Computed values

compound  space group  case  experiment  method  remark  result
AgIn2F7  R-3m  -0.75% uniaxial strain along [0001]  -  LMBJ  -  calculated direct band gap 3.173 eV
tetragonal Ga1 Ge1 Mn6  P4/mmm  biaxial ε∥ = +1%, (100) plane  -  HSEsol  -  near-Fermi-level density of states (DOS, window half-width ≈ 0.2 eV) 0.355 states/eV per atom; spin polarization P close to the Fermi level 18.17 %; max. atomic spin moment ms 4.447 μ_B
orthorhombic C1 S2  Cmce  at p = 1.5 GPa  -  r²SCAN+D3(BJ)  -  enthalpy relative to the P42/mnm phase -21.32 meV per atom
trigonal Lu1 O6 Sb1 Zr1  P312  -  -  PBEsol  -  E_f -2.74 eV/atom
orthorhombic Ba1 Br1 Se1  Immm  -  -  DD-r²SCANH  -  calculated direct band gap 3.837 eV
SrZrTeO6  P312  -  -  r2SCAN  -  K0 96 GPa
cubic Ag1 Ga1  Pm-3m  -  -  rSCAN  -  E_f 0.11 eV/atom
monoclinic Bi6 S2 Se4 Te3  Cm  -  -  TM  doubtful: it includes the strain energy of another functional's geometry  E_f -0.33 eV/atom
orthorhombic Cr1 Ir5 Sc6  Immm  at p = 6 GPa  -  r2SCAN  -  magnetic moment 0.27 μ_B/atom
tetragonal Cd5 S2 Se3  I4/mmm  under uniaxial strain of -2.4% in the [001] direction  -  r2SCAN  -  strain-induced change in total energy 4.575 meV per atom; uniaxial stress σ (positive in tension) -2.752 GPa
MnP-type ZrTe  Pnma  at 3 GPa  ZrTe (Pnma) at ambient pressure: volume = 24.20 Å³/atom (293 K, diffraction)  MACE-MPA-0 (machine-learned potential)  -  mean atomic volume 23.8 Å³ per atom
monoclinic P2 S1 Se1 Te1  C2/m  -  -  rMS-RPBEl  doubtful: it includes the strain energy of another functional's geometry  E_f 0.19 eV/atom
rhombohedral B1 In2 N4 Sc1  R3m  -  -  PBEsol  -  hole effective mass (harmonic mean over directions) 0.580 m_e
orthorhombic Ni4 Ta1 V3  Pmm2  -  -  r2SCAN  -  crystal density 9.461 g/cm3; mean NN distance 2.448 Å; cell length a 3.006 Å; cell parameter along the b axis 6.010 Å; c-axis length 5.523 Å; average distance from the Ni site to its 14 nearest neighbors 2.683 Å
monoclinic benzene (C6H6)  P21/c  at p = 1.5 GPa  -  LDA  without LO-TO splitting  highest-frequency Γ mode without LO–TO splitting 3078 cm-1
V4Pt  Fmmm  at 12 GPa  -  PBEsol  -  θD^el 356.0 K